At the r²SCAN level, monoclinic beta-MoO₃ shows a cell volume per atom of 13.2 Å3/atom. Measurements on MoO3 (Pnma) find a volume of 12.69 Å³/atom (diffraction).
According to N12, intermetallic RuPd₅ (P6̄2m) has a cell volume per atom of 14.6 Å3/atom.
According to GFN1-xTB (tight binding), ordered In₀.₄Al₀.₆As₀.₆P₀.₄ (R3m) (-0.5% biaxial strain in the (0001) plane) has a cell volume per atom of 23.1 Å3/atom.
According to GGA-PBEsol, tantalum tungsten molybdenum phosphide (TaWMo₂P₄) (Fmm2) has a cell volume per atom of 14.5 Å3/atom.
According to AM05, B1-MoN (Fm3̄m) has a cell volume per atom of 9.8 Å3/atom. When MoN (P63mc) is measured, the volume is 10.01 Å³/atom (diffraction).
According to WC, intermetallic Ag₅Al (P4/mmm) (at 1.5 GPa) has a cell volume per atom of 16.2 Å3/atom.
According to MS-PBEl, intermetallic Pd₃Ag (Pmm2) has a cell volume per atom of 15.3 Å3/atom.
At the MACE-MPA-0 (machine-learned potential) level, Mg₄NbS₃O₂ (Cm) shows a cell volume per atom of 15.0 Å3/atom.